DFT results

compound & space group & case & method & remark & result & measured \\
\hline
NbSnS$_{2}$Se$_{2}$ & No. 164 & - & rVV10 & - & mean atomic volume 23.1 Å^3/atom & - \\
MgPt$_{2}$In & No. 123 & - & MS2 & - & density of states within about 0.2 eV of the Fermi energy 0.251 states/eV per atom & - \\
RhNiP & F-43m & - & WC & - & lowest zone-center optical phonon frequency (negative if imaginary) 246.6 cm^-1 & - \\
ZnHfN$_{2}$ & No. 166 & - & r²SCAN & doubtful & effective mass of electrons 0.51 m₀ & - \\
hcp Rh & P63/mmc & at 8 GPa & r2SCAN+rVV10 & doubtful & Fermi velocity averaged over the Fermi surface 4.123 10⁵ m/s & - \\
CaCo$_{2}$Ge$_{2}$ & No. 139 & - & r²SCAN & - & mass per unit volume 6.321 g cm⁻³; mean nearest-neighbour (NN) spacing 2.467 Å; lattice parameter a 3.935 Å; c-axis length 10.29 Å; avg. NN distance at the Co site (4 neighbors) 2.310 Å & a = 4, c = 10.33 Å \\
Ru$_{2}$IrAg & No. 47 & - & optB88-vdW & - & density of states within about 0.2 eV of the Fermi energy 1.209 states/eV per atom; Fermi velocity averaged over the Fermi surface 3.273 10⁵ m/s & - \\
CdSb$_{2}$ & No. 98 & (110) biaxial strain, ε = -1.5% & GGA-PBEsol & - & density of states within about 0.2 eV of the Fermi energy 0.109 states/eV per atom; strain energy 3.590 meV per atom; average in-plane stress (tensile positive) -1.296 GPa & - \\
CdHgSeTe & No. 160 & - & HSE12 & - & calculated band gap E$_{g}$ 0.44 eV & - \\
CsRb$_{2}$SbF$_{6}$ & No. 146 & - & r2SCAN+D4 & - & ⟨ε$_{∞}$⟩ 2.288; directionally averaged long-wavelength refractive index 1.513; n$_{e}$ − n$_{o}$ -0.023 & - \\
In$_{2}$Sc$_{3}$P$_{4}$N & No. 8 & - & PET-OMAD-S (machine-learned potential) & - & Debye characteristic temperature from elastic data 322.1 K & - \\
CsCaH$_{2}$F & No. 123 & - & HSE & - & calculated smallest valence-to-conduction band gap at the same k-point 4.208 eV; harmonic mean of the directional hole effective masses 0.740 m₀ & - \\
Rb$_{3}$PSe$_{4}$ & No. 217 & - & PET-OMAD-S (machine-learned potential) & - & elastic stiffness constant C$_{11}$ 30.01 GPa; elastic stiffness constant C$_{12}$ 5.48 GPa; elastic stiffness constant C$_{44}$ -4.38 GPa & - \\
Li2CrOF5 & Cm & on the lattice of Li2MoOF5 & r²SCAN & - & magnetization M 0.11 μ_B/atom & - \\
CuGaAl & No. 216 & - & MACE-MPA-0 (machine-learned potential) & - & isotropic shear modulus μ (Hill approximation) 36.03 GPa; VRH Young's modulus 94.87 GPa; elastic stiffness constant C$_{11}$ 123.8 GPa; elastic stiffness constant C$_{12}$ 67.35 GPa; elastic stiffness constant C$_{44}$ 42.40 GPa; Poisson's ratio (Hill) 0.317 & - \\
potassium tellurate & No. 139 & - & DFT-LDA & - & calculated band gap E$_{g}$ 1.38 eV & - \\
Sn$_{11}$C & No. 156 & - & GGA-PBEsol & - & lowest zone-center optical phonon frequency (negative if imaginary) 21.73 cm^-1 & - \\
M'-YTaO4 & P2/c & - & r²SCAN & - & static dielectric constant κ 15.8 & - \\
Rb$_{2}$NaCaF$_{6}$ & No. 225 & - & AM05 & doubtful: a missing or small moment may come from starting with too little spin, or none & density of states within about 0.2 eV of the Fermi energy 2.110 states/eV per atom & - \\
2H-vanadium ditelluride & - & - & DFT-LDA & without LO-TO splitting & highest Γ-point phonon frequency 296 cm^-1 & - \\
HfZr$_{2}$Zn$_{3}$Al$_{6}$ & No. 12 & - & PET-MAD-S 1.6 (machine-learned potential) & - & E$_{form}$ -0.48 eV/atom & - \\
Be2CdS2Se & Cmc21 & - & SCAN & - & calculated band gap E$_{g}$ 3.02 eV & - \\
MnVFe$_{10}$ & No. 12 & - & PET-OMat-S (machine-learned potential) & - & bulk modulus B$_{0}$ 153 GPa & - \\
CsLiCdO$_{2}$ & No. 12 & - & HSE & - & E$_{form}$ -1.30 eV/atom & - \\
rock-salt gallium telluride & No. 225 & - & OFR2 & - & density of states within about 0.4 eV of the Fermi energy 0.359 states/eV per atom & - \\
Li$_{2}$RbSb & Amm2, #38 & - & CAM-B3LYP & - & mean atomic volume 30.7 Å^3/atom & - \\
Hf$_{3}$ZnCd$_{2}$Ga$_{6}$ & No. 12 & - & PET-OMat-S (machine-learned potential) & - & E$_{form}$ -0.29 eV/atom & - \\
NbMnRu$_{2}$ & No. 123 & - & r²SCAN & - & lattice parameter a 4.301 Å; c-axis length 3.179 Å; mass per unit volume 9.883 g cm⁻³; mean nearest-neighbour (NN) spacing 2.674 Å & - \\
tungstenite (tungsten disulfide) & No. 194 & strained +6.75% in shear between [0001] and [1$\bar{1}$00] & LDA+SOC & - & calculated band gap E$_{g}$ 0.96 eV & WS2 (layered van der Waals crystal, P63/mmc): band gap 1.4 eV (300 K, ionic liquid-gated ambipolar transistor transfer curves) \\
ZrCo2P2 & P-3m1 & - & MACE-MPA-0 (machine-learned potential) & - & lowest zone-center optical phonon frequency (negative if imaginary) 147.9 cm^-1 & - \\
Mg$_{5}$TeSe$_{4}$ & No. 71 & - & r2SCANh+SOC & - & calculated smallest valence-to-conduction band gap at the same k-point 1.975 eV & - \\
In$_{5}$AlP$_{4}$Sb$_{2}$ & No. 156 & - & SevenNet-l3i5 (machine-learned potential) & - & isotropic shear modulus μ (Hill approximation) 21.70 GPa; VRH Young's modulus 56.88 GPa; elastic stiffness constant C$_{11}$ 80.47 GPa; elastic stiffness constant C$_{12}$ 33.89 GPa; elastic stiffness constant C$_{13}$ 30.86 GPa; elastic stiffness constant C$_{33}$ 100.3 GPa & - \\